[GW (G0W0 from HSE06)] Cu2Ga2SSe3 (#5), at a pressure of 1 GPa: calculated band-gap energy = 1.59 eV; vs expt.: CuGaS0.5Se1.5 (alloy, I-42d) at ambient pressure: band gap 1.87 eV (experimental value quoted from Samanta)
[HISS] RuPtGa2 (Fm-3m): calculated band-gap energy = 0.00 eV